DFT results

triclinic W2Li2O7 (P-1) by HSE06 => HSE06 bulk modulus 63.5 GPa, shear modulus (HSE06) 31 GPa, Young's modulus E from the HSE06 hybrid functional 81 GPa
Tutton salt K2Cu(SO4)2·6H2O by HSE06 => HSE06 bulk modulus 22 GPa, shear modulus (HSE06) 11 GPa, Young's modulus E from the HSE06 hybrid functional 29 GPa
Magnéli phase V5O9 (P-1) by HSE06 => HSE06 bulk modulus 193 GPa, shear modulus (HSE06) 95.3 GPa, Young's modulus E from the HSE06 hybrid functional 246 GPa
hexagonal Ga3IrEu2 (P63/mmc) by HSE06 => HSE06 bulk modulus 70 GPa, shear modulus (HSE06) 47 GPa, Young's modulus E from the HSE06 hybrid functional 115 GPa
monoclinic TiZn2ON2 (P21) by HSE06 => HSE06 bulk modulus 152.2 GPa, shear modulus (HSE06) 58 GPa, Young's modulus E from the HSE06 hybrid functional 154 GPa
tetragonal Zn3Sr2As2O2 (I4/mmm) by HSE06 => HSE06 bulk modulus 72.3 GPa, shear modulus (HSE06) 46 GPa, Young's modulus E from the HSE06 hybrid functional 115 GPa
ZnSe by HSE06 => HSE06 bulk modulus 62 GPa, shear modulus (HSE06) 29 GPa, Young's modulus E from the HSE06 hybrid functional 76 GPa; vs experimental value: bulk modulus 62.4 GPa, shear modulus 29 GPa (polycrystal, 298 K), Young's modulus 67 GPa (zincblende)
tetragonal ordered Cd0.2Zn0.8Se (I-4m2) by HSE06+D3 => HSE06 bulk modulus 66 GPa, shear modulus (HSE06) 26 GPa, Young's modulus E from the HSE06 hybrid functional 68 GPa, average acoustic velocity 2.418 km/s, smallest directional shear modulus 15.4 GPa
kesterite ZnCu2GeTe4 by HSE06+D3 => HSE06 bulk modulus 60 GPa, shear modulus (HSE06) 27 GPa, Young's modulus E from the HSE06 hybrid functional 70 GPa, average acoustic velocity 2.332 km/s, smallest directional shear modulus 16.8 GPa
tetragonal CuLiPO4 (I-4) by HSE06 => HSE06 bulk modulus 69 GPa, shear modulus (HSE06) 33 GPa, Young's modulus E from the HSE06 hybrid functional 85 GPa
monoclinic SnCdCu2TeSe3 (Cm) by HSE06 => HSE06 bulk modulus 53 GPa, shear modulus (HSE06) 22 GPa, Young's modulus E from the HSE06 hybrid functional 58.1 GPa
tetragonal Zr2Si (I4/mcm) by HSE06 => HSE06 bulk modulus 136 GPa, shear modulus (HSE06) 101 GPa, Young's modulus E from the HSE06 hybrid functional 242 GPa
orthorhombic AlGaZnO4 (Imma) by HSE06 => HSE06 bulk modulus 203 GPa, shear modulus (HSE06) 99 GPa, Young's modulus E from the HSE06 hybrid functional 255 GPa
orthorhombic Ga3Ni2Dy3 (Cmcm) by HSE06 => HSE06 bulk modulus 86 GPa, shear modulus (HSE06) 29 GPa, Young's modulus E from the HSE06 hybrid functional 78 GPa
BaZrN2 (P4/nmm) by HSE06 => HSE06 bulk modulus 108.8 GPa, shear modulus (HSE06) 44 GPa, Young's modulus E from the HSE06 hybrid functional 117 GPa
delafossite GaCuO2 by HSE06 => HSE06 bulk modulus 170 GPa, shear modulus (HSE06) 63 GPa, Young's modulus E from the HSE06 hybrid functional 169 GPa; vs experimental value: bulk modulus 202 GPa (delafossite, powder)